DFT results

- B2 MgSc [Pm-3m], started as CsCl type: PBE cell volume per atom 23.6 Å3/atom
- Na3HfF8 [Cmcm]: PET-OMAD-S (machine-learned potential) cell volume per atom 15.6 Å3/atom
- TiNbN2 [C2/m], +0.75% uniaxial deformation along [010]: PET-MAD-S 1.6 (machine-learned potential) cell volume per atom 10.2 Å3/atom
- Ba2InReO6 [Fm-3m]: SevenNet-0 (machine-learned potential) cell volume per atom 14.5 Å3/atom
- Pb2Hg3Zn3S8 [P3m1]: PET-OMAD-S (machine-learned potential) cell volume per atom 24.6 Å3/atom
- NiSi2 [Fm-3m], (001) in-plane biaxial strain of +3%: AM05 cell volume per atom 13.2 Å3/atom [measured: unstrained NiSi2 (Fm-3m): volume 13.17 Å³/atom (diffraction)]
- CoNiCu [I4mm], (100) in-plane biaxial strain of +1%: PBEsol cell volume per atom 10.9 Å3/atom
- ordered Sb2Se0.5Te2.5 [P1], (010) in-plane biaxial strain of +1%: SevenNet-0+D3(BJ) (machine-learned potential) cell volume per atom 30.7 Å3/atom
- Si2C3 [Imma], external pressure of 3 GPa: PBEsol cell volume per atom 9.2 Å3/atom
- CdHgSe2 [P-4m2], -0.5% biaxial strain in the (001) plane: PBE cell volume per atom 30.2 Å3/atom
- HfZr2S6 [P-3m1], -4.5% biaxial strain in the (0001) plane: rev-vdW-DF2 cell volume per atom 19.6 Å3/atom
- ordered Mo0.25W0.75 [Fm-3m]: r2SCAN cell volume per atom 15.9 Å3/atom
- PtPd2NiGe2 [P-4m2]: PBEsol cell volume per atom 14.5 Å3/atom
- Mo [Im-3m]: optB88-vdW cell volume per atom 15.8 Å3/atom [measured: volume 15.57 Å³/atom (diffraction)]
- Ba2BiTaO6 [P4/mmm], external pressure of 16 GPa: PET-OMat-S (machine-learned potential) cell volume per atom 14.7 Å3/atom
- TlSe-type TlInTe2 [I4/mcm], (110) in-plane biaxial strain of +1%: LDA cell volume per atom 30.5 Å3/atom [measured: unstrained TlInTe2 (I4/mcm): volume 32.38 Å³/atom (diffraction)]
- ordered Sn0.5Ge0.5Se2 [I-4], (001) in-plane biaxial strain of +1.5%: PBE cell volume per atom 32.5 Å3/atom
- cubic perovskite RbZnF3: PBE cell volume per atom 14.7 Å3/atom [measured: RbZnF3 (P63/mmc): volume 14.50 Å³/atom (diffraction)]
- NbMnCoAl [F-43m], (001) in-plane biaxial strain of -0.5%: r2SCAN cell volume per atom 12.8 Å3/atom
- NaMgP [P4/nmm]: PET-MAD-S 1.6 (machine-learned potential) cell volume per atom 21.2 Å3/atom
- rock salt HfN: vdW-DF-cx cell volume per atom 11.5 Å3/atom [measured: volume 11.53 Å³/atom (diffraction)]
- K2HgBiF6 [Fm-3m]: PBEsol cell volume per atom 21.0 Å3/atom
- ordered Ge0.25Si0.75O2 [Cmmm], (001) in-plane biaxial strain of -0.5%: MACE-MPA-0 (machine-learned potential) cell volume per atom 8.4 Å3/atom
- ordered In0.5Ga0.5Se [P-6m2]: PBEsol+D3(BJ)-ATM cell volume per atom 25.4 Å3/atom